Computed values

B2 Co1 La1 Ru1 (space group I-4m2, no. 119) by GGA-PBEsol => volume 14 Å³/atom
Ni1 Pd1 Sr1 (space group Imma, no. 74) by HSE => volume 19 Å³/atom
NiAu2Zn (space group P4/mmm) by GGA-PBEsol => volume 14 Å³/atom
Lu1 N1 Sc2 (space group R-3m, no. 166) by MS-PBEl => volume 19 Å³/atom
vulcanite CuTe, (001) biaxial strain, ε = +3% by HSE06+D3(BJ) => volume 21 Å³/atom; vs experiment: unstrained CuTe (Pmmn): volume 21.37 Å³/atom (diffraction)
Cd1 S1 Se1 Sn1 (space group R-3m, no. 166) by HSE03 => volume 24 Å³/atom
Mg1 Ni1 O2 (space group Pmmm, no. 47) by GGA-PBEsol => volume 9 Å³/atom
Li2CdSnS4 (space group I-42m) by PBEsol+D3(BJ) => volume 21 Å³/atom; vs experiment: Li2CdSnS4 (Pmn21): volume 22.48 Å³/atom (296 K, diffraction)
Cd1 Co1 Ni1 Pb1 (space group F-43m, no. 216) by SevenNet-0 (machine-learned potential) => volume 16 Å³/atom
Al4 S4 Se1 Te1 (space group Cm, no. 8), (100) biaxial strain, ε = -1.5% by HSE06+D3(BJ) => volume 21 Å³/atom
Cl4 Cu1 In3 (space group I-42m, no. 121) by PET-OMat-S (machine-learned potential) => volume 36 Å³/atom
Y2Cu2GeSn (space group P-6m2) by r²SCAN => volume 21 Å³/atom
Be4 O1 Te3 (space group P-43m, no. 215) by r2SCAN-L => volume 18 Å³/atom
In1 S6 Y3 (space group R3, no. 146) by DFT-LDA => volume 23 Å³/atom
Mo1 V4 (space group P-1, no. 2) by SG4 => volume 13 Å³/atom
Au2 Mn1 (space group I4/mmm, no. 139) by GGA-PBEsol (remark: doubtful: it relaxed to a cell whose proportions differ from the given one's by over 8%) => volume 16 Å³/atom
Ba2SrCa (space group P4mm) by AM05 => volume 50 Å³/atom
Ga5As4Bi (space group Imm2) by GFN1-xTB (tight binding) => volume 27 Å³/atom
C1 Si3 (space group R-3m, no. 166) by HSE => volume 15 Å³/atom
Ga3 La2 Ni1 (space group Pmm2, no. 25) by r²SCAN => volume 23 Å³/atom
C5 Ti4 (space group I4/m, no. 87) by PET-OMat-S (machine-learned potential) => volume 11 Å³/atom
Ge5 N8 Sn1 (space group R-3m, no. 166) by GGA-PBEsol => volume 11 Å³/atom
Mo3AsP2 (space group P-62c) by SCAN+rVV10 => volume 15 Å³/atom
Cl6 Cu1 Pd1 Rb2 (space group Fm-3m, no. 225) by r²SCAN => volume 23 Å³/atom
1T-TiSe2 by HSE06+D3(BJ) => volume 20 Å³/atom; vs experiment: volume 21.80 Å³/atom (diffraction)
MgO2 (space group Pa-3), -1.5% biaxial strain in the (001) plane by GGA-PBEsol => volume 9 Å³/atom
In3GaAs3Sb (space group Pmm2) by SCAN0 => volume 28 Å³/atom
Al1 Ir1 Mg1 Zr1 (space group F-43m, no. 216) by vdW-DF => volume 17 Å³/atom
Rb2AuF (space group R-3m) by SevenNet-0+D3(BJ) (machine-learned potential) => volume 32 Å³/atom
As1 In1 O4 (space group I-4, no. 82) by r²SCAN => volume 19 Å³/atom
S3 Sn2 Sr1 (space group P-3m1, no. 164) by r²SCAN => volume 26 Å³/atom
Al2 Co3 Cu1 (space group P4mm, no. 99) by OFR2 => volume 11 Å³/atom